DFT results

Task: estimate the WC result for In2S2Te [Immm].
Answer: density of states within about 0.2 eV of the Fermi level 0.294 states/eV per atom

Q: What does r2SCAN meta-GGA give for Mo2TaN3 [R32]?
A: The density of states within about 0.4 eV of the Fermi level is 0.499 states/eV per atom, the highest zone-centre vibration of the computed cell is 554.6 cm⁻¹ and the energy of mixing from MoN and TaN in the P-6m2 structure is -3.785 meV/atom.

Q: What does SevenNet-l3i5 (machine-learned potential) give for PdMg2O4 [Cmmm] (remark: without LO-TO splitting)?
A: The highest zone-center phonon frequency is 562 cm-1.

Task: estimate the r2SCAN meta-GGA result for Ni2YMgP2 [P-3m1].
Answer: resistivity from phonons at 300 K (in the basal plane) 11.88 μΩ cm, resistivity from phonons at 300 K (along c) 113.9 μΩ cm, electron-phonon coupling constant λ 0.262 and electrons' mean free path at 300 K 10.49 nm

Q: What does r2SCAN meta-GGA give for Sc2SbBi [P63/mmc] (+1% biaxial strain in the (0001) plane) (remark: without LO-TO splitting)?
A: The highest zone-center phonon frequency is 251 cm-1.

Task: estimate the r2SCAN meta-GGA result for Rh4TiIn3 [P4/mmm].
Answer: volume 16.0 Å³/atom

Q: What does HSE06 hybrid DFT give for IrHf [Cmmm]?
A: The computed band gap is 0.00 eV.

Q: What does SevenNet-0 (machine-learned potential) give for TiHfSe4 [P2/m] (remark: doubtful: it includes the strain energy of another functional's geometry)?
A: The formation energy is -1.23 eV/atom.

Task: estimate the DFT (PBEsol) result for VLi2I3F [Immm].
Answer: density of states within about 0.2 eV of the Fermi level 0.342 states/eV per atom, spin polarisation near the Fermi level 100 % and largest spin moment on one atom 2.203 μB

Q: What does PET-OMat-S (machine-learned potential) give for PbNiCu2O4 [P2/m] (remark: not the ground state)?
A: The lowest optical phonon at the zone centre (negative if imaginary) is 66.92 cm⁻¹.

Q: What does HSEsol give for CuBa2LiO4 [P4/mmm] (remark: doubtful)?
A: The hole mass (harmonic mean over directions) is 1.083 m_e.

Task: estimate the HSE06 hybrid DFT result for CrB2 [P63/mmc] (remark: without LO-TO splitting).
Answer: highest zone-center phonon frequency 1076 cm-1

Q: What does r2SCAN+D3(BJ) give for ZrCu2Cl6 [R3]?
A: The density is 3.463 g/cm³, the mean distance to the nearest neighbour is 2.253 Å, the lattice constant a is 6.349 Å, the lattice constant c is 17.76 Å and the mean distance from the Zr site to its 6 nearest neighbours is 2.486 Å.

Task: estimate the r2SCAN+D3(BJ)-ATM result for Li3Fr2I5 [C2/m].
Answer: mean electron effective mass 0.32 m_e

Task: estimate the optB88-vdW result for ZrHfSe2Te2 [P-3m1].
Answer: density of states within about 0.2 eV of the Fermi level 0.271 states/eV per atom, shear modulus (Hill average) 20.09 GPa, Young's modulus (Hill average) 49.61 GPa, elastic constant C11 90.29 GPa, elastic constant C12 19.09 GPa and elastic constant C13 11.86 GPa

Task: estimate the mBEEF result for Ni2PtSi4 [R-3m].
Answer: formation energy -0.46 eV/atom

Task: estimate the PBEsol+SOC result for Al6Ni2PtCoRu2 [I4mm].
Answer: net magnetic moment 0.03 μB/atom

Task: estimate the HSE06 hybrid DFT result for SnCdBa [P63/mmc] (remark: without LO-TO splitting).
Answer: highest zone-center phonon frequency 152 cm-1

Q: What does HSE06 hybrid DFT give for MnBi2 [Pnnm] (remark: not the ground state; doubtful: it relaxed to a cell whose proportions differ from the given one's by over 8%)?
A: The density of states within about 0.2 eV of the Fermi level is 0.276 states/eV per atom, the spin polarisation near the Fermi level is 35.63 % and the largest spin moment on one atom is 4.618 μB.

Task: estimate the HSE06 hybrid DFT result for Cd5PbTe2S4 [P1] (remark: doubtful: it includes the strain energy of another functional's geometry).
Answer: energy of mixing from PbCd5S6 and PbCd5Te6 in the R3 structure 10.04 meV/atom

Q: What does DFT (PBEsol) give for Sn4Cu2Ag [R-3m] (remark: without LO-TO splitting)?
A: The highest zone-center phonon frequency is 179 cm-1.

Q: What does r2SCAN+D4 give for zinc-blende ZnS (uniaxially strained by -1% along [001])?
A: The lowest optical phonon at the zone centre (negative if imaginary) is 278.6 cm⁻¹, the mean electronic relative permittivity is 5.434, the long-wavelength refractive index (mean over directions) is 2.331 and the birefringence (extraordinary less ordinary index) is -0.011.
In the lab, unstrained ZnS (F-43m) shows a refractive index of 2.37 (at 589 nm). In the lab, unstrained ZnS (wurtzite, P63mc) shows a size of the birefringence of 0.02. In the lab, unstrained ZnS (zincblende, F-43m) shows an electronic permittivity of 5.14.

Task: estimate the DFT (PBEsol) result for Al4CO4 [Cmc21] (ε_biax = +0.5% in the (001) plane).
Answer: static dielectric constant 6.3

Q: What does DFT (PBEsol) give for KNa4Cl5 [R-3m]?
A: The volume is 23.5 Å³/atom.